ZrSnO4 (Cmmm, orthorhombic) by PBE0 -> volume 12.4 Å³ per atom
HfTiSb (I4/mmm, tetragonal) by r2SCAN meta-GGA -> volume 20.1 Å³ per atom
MoPd2 (Immm, orthorhombic) by r2SCAN+rVV10 -> volume 14.7 Å³ per atom
BaCa2P2 (P-3m1) by r2SCAN+rVV10 -> volume 30.5 Å³ per atom
Cu2SiSe3 (Cc, monoclinic) by HSE06 hybrid DFT -> volume 21.1 Å³ per atom
BaTb2Se4 (Pnma, orthorhombic) by r2SCAN meta-GGA -> volume 29.3 Å³ per atom
3R-LaCuO2 by r2SCAN+rVV10 -> volume 17.9 Å³ per atom [experiment: volume 18.10 Å³/atom (diffraction)]
KInAl2Te4 (I422, tetragonal) by HSE06 hybrid DFT -> volume 31.7 Å³ per atom
Ti4CuO2 (C2/m, monoclinic) by r2SCAN meta-GGA -> volume 12.3 Å³ per atom
BaSr8Ca4 (I4/m, tetragonal) by GGA-PBEsol -> volume 47.9 Å³ per atom
LiLuS2 (R-3m, rhombohedral) by r2SCAN meta-GGA -> volume 19.4 Å³ per atom
AgCuGa2Se4 (I-4, tetragonal) by r2SCAN meta-GGA -> volume 23.3 Å³ per atom